DFT results

DFT-r2SCAN gives MoV2 (Fd-3m) a B_0 of 226 GPa.
DFT-PBEsol predicts that ScInAl2N4 (P4mm) has a B_0 of 208 GPa.
DFT-PBEsol gives MgZn3Se4 (P-43m) a B_0 of 61 GPa.
WC predicts that α′-Ag3In has a B_0 of 99 GPa.
PET-OMAD-S (machine-learned potential) predicts that zinc-blende GeC (F-43m) has a B_0 of 177 GPa.
DFT-PBEsol predicts that AgLi (I41/amd) has a B_0 of 53 GPa.
EAM (force field) gives NiCuAl (P3m1) (remark: doubtful: it relaxed to a cell whose proportions differ from the given one's by over 8%) a B_0 of 67 GPa.
PET-OMAD-S (machine-learned potential) predicts that Al4SbAs3 (I-42m) has a B_0 of 62 GPa.
DFT-PBEsol predicts that BP (P63/mmc) has a B_0 of 167 GPa. Experiment gives BP (F-43m) a bulk modulus of 172 GPa.
DFT-PBE predicts that MgTiSe3 (R-3) has a B_0 of 59 GPa.
PET-OMAD-S (machine-learned potential) gives hcp Os a B_0 of 384 GPa. In experiments on it, the bulk modulus is 373 GPa (polycrystal, 298 K).
SevenNet-l3i5 (machine-learned potential) predicts that WTaC (R3m) has a B_0 of 213 GPa.
DFT-PBEsol predicts that sulvanite Cu3NbSe4 has a B_0 of 39 GPa.
DFT-PBEsol gives rock-salt NaCl (Fm-3m) a B_0 of 26 GPa. Experiment gives it a bulk modulus of 24 GPa (300 K).
DFT-PBEsol predicts that rock-salt CaS (Fm-3m) (uniaxial [001] strain of +1.2%) has a B_0 of 60 GPa. As measured, unstrained CaS (Fm-3m) has a bulk modulus of 56.7 GPa (298 K, isothermal).
DFT-PBEsol predicts that w-BN has a B_0 of 385 GPa. When it is measured, the bulk modulus is 400 GPa (wurtzite, 300 K).